First-principles data

Crystal; Space group; Case; lab value; Method; Remark; Result
(11-20)-oriented rhombohedral YInTeSe surface; R3m; 4.2-Å-thick slab; -; AM05; -; electron affinity 3.0 eV
(100)-oriented α-cristobalite silicon(IV) oxide surface; P4₃2₁2; 7.6-Å-thick slab; SiO2 (phase not stated): electron affinity 0.9 eV; LAK; -; electron affinity 2.1 eV
RuCoNiAl3; P3m1; -; -; TPSS; -; density of states within about 0.4 eV of the Fermi energy 0.394 states/eV per atom
lead monosulfide (PbS); -; thin (001)-oriented layer, ≈12 Å thick, Pb → Hg substitution at the outermost Pb sites; -; LDA; -; calculated Eg 0.0 eV
(010)-oriented monoclinic GeSi₂N₄ surface; P2₁/m; 7.5-Å-thick slab; -; HSE06@PBE; -; electron affinity 4.5 eV
TaNbSSe3; P3m1; Te substituting for Se (site 2 of 6), 1 in 18; -; PBE+D3(BJ); doubtful; density of states within about 0.4 eV of the Fermi energy 0.680 states/eV per atom
cubic carbon (C); Fd-3m; -; band gap 5.5 eV (diamond, bulk); r2SCAN+D4; -; "calculated widest band gap in the vicinity of the Fermi level 4.340 eV; calculated energy gap between occupied and unoccupied states 4.340 eV"
(110)-oriented monoclinic TiMoNi₄ surface; C2/m; 10.1-Å-thick slab; -; PBE; -; calculated Eg 0.0 eV
(100)-oriented monoclinic Sc₃Al₂N₅ surface; C2/m; 4.4-Å-thick slab; -; PBEsol; -; surface energy σ 3.5 J/m2
monoclinic manganese thiophosphate (MnPS₃); C2/m; freestanding sheet, 2 monolayers; -; HSE06; not the ground state; electron affinity 4.3 eV
ScInN₂; -; thin (110)-oriented layer, approx. thickness: 9 Å, orientation: {100} (parent cubic basis); -; PBEsol; -; E_vac − E_VBM 3.9 eV
MgSn3O4; Pmm2; -; -; LDA; -; bulk modulus B0 38 GPa
cubic Ca₆N₂BiSb; Fm-3m; -; -; PBE; -; effective mass of electrons 0.15 m_e
monoclinic WMoO₆; Pm; freestanding sheet, number of layers: 1; -; rev-vdW-DF2; -; cleavage energy 0.3 J/m2
B31 nickel monosilicide; -; -; volume 12.15 Å³/atom (diffraction); PBE; -; volume per atom 12 Å³/atom
orthorhombic Ta₂NbGe₆; C222; -; -; PBE; -; E_f -0.3 eV/atom
CuAl₄; -; thin (001)-oriented layer, slab thickness ca. 12 Å, Miller indices {311} in the underlying cubic lattice, Sn substitution at the outermost Al positions; -; r2SCAN+D3(BJ); doubtful; density of states within about 0.2 eV of the Fermi energy 0.270 states/eV per atom
monoclinic GeSiO₄; P2₁; neutral Si antisite on the Ge site, 24 atoms per supercell, pure elements as reference; -; PBEsol; -; formation enthalpy -3.5 eV
rhombohedral GeBi₂Te₄; R-3m; freestanding sheet, 2 monolayers; -; r²SCAN; -; electron affinity 4.1 eV
TiSi; Cmmm; (010) surface, 6.2 Å film; -; PBE; doubtful: it includes the strain energy of another functional's geometry; surface energy σ 1.1 J/m2
monoclinic W₃MoS₅Te₂Se; Pm; -; -; rev-vdW-DF2; -; volume per atom 20 Å³/atom
half-Heusler MgPtSb; F-43m; neutral missing Mg atom, 24 atoms per supercell, pure elements as reference; -; vdW-DF; doubtful: it includes the strain energy of another functional's geometry; formation enthalpy 2.1 eV
TiO2; Pnma; -; TiO2 (anatase, I41/amd): smallest direct gap 3.5 eV; PBE+rVV10L; -; calculated lowest direct band-gap energy E_dir 3.123 eV
K2WO4; C2/m; neutral K vacancy (site 2 of 2), 28-atom cell; -; PBEsol; -; "net spin magnetisation per cell 1 μ_B; maximum site-projected spin moment 0.101 μ_B"